Formula	Space group	Case	Theory	Remark	Result	experiment
monoclinic NbScSe4	#10	-	LDA	-	density of states within about 0.2 eV of the Fermi level 0.226 states/eV per atom	-
monoclinic ZrHf3S6Se2	#8	neutral selenium-on-sulfur antisite (SeS) (site 4 of 6), 24 atoms per supercell, pure elements as reference	PET-MAD-S 1.6+D3(BJ) (machine-learned potential)	-	formation energy 0.53 eV	-
MgCd3HgTe5	Imm2	(100) surface, 9.4 Å film	PBE	-	electron affinity 4.08 eV	-
Na2SO4-V	-	-	PBEsol	-	formation energy -1.89 eV per atom	formation enthalpy = -1387.1 kJ/mol, or -2.0537 eV/atom (orthorhombic, 298 K)
L10 MnGa	P4/mmm	(110) surface, 7.6 Å film	PBEsol	-	mean distance to the nearest neighbour 2.581 Å; distance between the film's outermost nuclei 5.979 Å; shortest distance between two atoms 2.548 Å	-
rhombohedral GaIn4PAs4	#160	-	SevenNet-l3i5 (machine-learned potential)	-	elastic constant C44 21.46 GPa	-
(001) cubic Fe surface	#225	film thickness 18.7 Å	WC	doubtful	density of states within about 0.2 eV of the Fermi level 1.851 states/eV per atom	-
(11-20) hexagonal RuMo surface	#187	film thickness 8.2 Å	r²SCAN	-	work function 4.15 eV	-
YInAl2O6	Imm2	-	SevenNet-l3i5+D3(BJ) (machine-learned potential)	-	bulk modulus 191 GPa	-
tetragonal Rb2KCsI2Br2	#119	-	PBEsol+D3(BJ)	-	volume 43.0 Å³ per atom	-
(110) tetragonal InAu surface	#123	film thickness 13.4 Å	PET-OMAD-S (machine-learned potential)	-	surface energy 0.46 J/m²	-
trigonal In6SbAs5	#157	-	MACE-MPA-0 (machine-learned potential)	-	bulk modulus 49 GPa	-
rammelsbergite (NiAs2)	Pnnm	-	LDA	-	density of states within about 0.4 eV of the Fermi level 0.343 states/eV per atom	-
Janus SnSSe	#156	ultrathin sheet, 2L	HSE06@PBE	-	calculated band gap 1.45 eV	SnSSe (alloy, P-3m1): band gap = 1.59 eV (nanostructure, diffuse reflectance)
cubic Co2FeTi	#225	-	MACE-MPA-0 (machine-learned potential)	-	elastic Debye temperature 379.5 K	-
(001) monoclinic Co2GeSi surface	#4	film thickness 13.7 Å	TPSS	doubtful: it includes the strain energy of another functional's geometry	surface energy 2.17 J/m²	-
HfSiC2	Cmc21	neutral C vacancy (next to 3 Hf and 1 Si), under +1.5% of biaxial strain in the (10-10) plane (on the ordered crystal's own axes), 32-atom cell	PBEsol	doubtful: the moment doesn't fit the electron count, so bands are partly filled on this k-mesh	net spin moment of the cell 0.883 μB; largest spin moment on one atom 0.050 μB	-
(001) alpha-cristobalite-like CO2 surface	#92	film thickness 9.9 Å	PBE	-	calculated band gap 5.57 eV	-
trigonal Al3In3P3Sb2As	#157	-	RPBE+D3	-	calculated band gap 0.00 eV	-
cubic MgSc2O4	#227	neutral vacancy on the scandium sublattice (VSc), calculated in a cell of 28 atoms	HSE06	doubtful: the step to a band edge, which was taken from another method's bands, may not hold here	calculated gap between filled and empty levels 0.000 eV	-
GeSi3	R3m	neutral Si-on-Ge antisite (site 1 of 2), 32-atom cell	PBEsol	-	mean outward shift of the defect site's first shell of neighbours -0.033 Å; largest shift of a host atom 0.039 Å	-
(11-20) rhombohedral Ca2N surface	#166	film thickness 3.6 Å	PBEsol	-	work function 2.06 eV	Ca2N (R-3m): work function = 3.5 eV (photoemission)
(100) orthorhombic WGeSi surface	#65	film thickness 9.3 Å	PBE	-	mean distance to the nearest neighbour 2.561 Å; distance between the film's outermost nuclei 7.482 Å; shortest distance between two atoms 2.486 Å	-
(100) tetragonal ZrHfSe4 surface	#119	film thickness 10.5 Å	HSE06	-	calculated smallest direct gap 1.500 eV	-